Computed values

Task: estimate the LDA result for Cu2GaAlSe4 (I-4).
Answer: lattice constant a 5.504 Å and lattice constant c 10.95 Å

Task: estimate the PET-OMat-S (machine-learned potential) result for Mn3Ni6InGa2 (P-3m1) (remark: without LO-TO splitting).
Answer: highest zone-center phonon 258 cm⁻¹

Task: estimate the r2SCAN result for ZrTi2NbN4 (11-20) (R3m) (6.1-Å-thick slab) (remark: doubtful: it includes the strain energy of another functional's geometry).
Answer: surface energy 2.69 J/m²

Task: estimate the PBEsol result for Ni3Sn4 (001) (C2/m) (15.0-Å-thick slab).
Answer: surface energy 1.09 J/m²

Task: estimate the PBE result for the (110) surface of RuNiAl2 (P4/mmm) (6.3 Å film) (remark: doubtful: it includes the strain energy of another functional's geometry).
Answer: surface energy 1.91 J/m²

Q: What does PBEsol give for Pb4SnSe5 (010) (R-3m) (4.3-Å-thick slab)?
A: The surface energy is 0.27 J/m².

Task: estimate the r2SCAN result for NbAsP (100) (C2/m) (16.1-Å-thick slab).
Answer: work function 4.77 eV

Q: What does PET-OMat-S+D3(BJ) (machine-learned potential) give for a vanadium substitutional on molybdenum (next to 3 Se and 3 Te) in ordered MoSe1.5Te0.5 (P3m1) (1/8 substitution)?
A: The substitution energy is -0.12 eV.

As measured, bulk CuBiS2 (Pnma) has a band gap of 1.65 eV (approximate value).
Q: What does PBEsol give for CuBiS2 (010) (Pnma) (7.8-Å-thick slab)?
A: The calculated band gap is 0.50 eV.

In experiments on ZrSiO4 (I41/amd), the volume is 10.93 Å³/atom (diffraction).
Task: estimate the rigid-ion Morse (force field) result for ZrSiO4 (I-4m2) (remark: doubtful: it relaxed to a cell whose proportions differ from the given one's by over 8%).
Answer: volume 11.7 Å³ per atom

Q: What does PBE+D3(BJ) give for CuPN2 (110) (I-42d) (4.6-Å-thick slab)?
A: The ionization energy is 5.49 eV.

Task: estimate the PBE result for ordered In0.5Al0.5Sb (11-20) (R3m) (9.1-Å-thick slab).
Answer: mean distance to the nearest neighbour 2.733 Å, distance between the film's outermost nuclei 7.745 Å and shortest distance between two atoms 2.683 Å

Q: What does LAK give for a neutral Si vacancy in Co3NiSi8 (Pm-3m) (24-atom cell)?
A: The density of states within about 0.4 eV of the Fermi level is 0.335 states/eV per atom.

Task: estimate the r2SCAN result for the neutral Hf(Ta) defect in HfTa2C3 (I4/mmm) (supercell of 30 atoms).
Answer: mean outward shift of the defect site's first shell of neighbours 0.029 Å and largest shift of a host atom 0.035 Å

Q: What does PBE give for Al substituting for Ge in CdGeN2 (P3m1) (under +1% of biaxial strain in the (0001) plane (on the ordered crystal's own axes), 25% Al)?
A: The lattice constant a is 3.360 Å, the lattice constant c is 5.785 Å, the mean distance from the doped site to its nearest neighbour is 1.820 Å and the change in volume per atom is -0.509 %.

Task: estimate the LDA result for As substituting for Si in WSiGe (Cmmm) (1 in 12).
Answer: density of states within about 0.4 eV of the Fermi level 0.216 states/eV per atom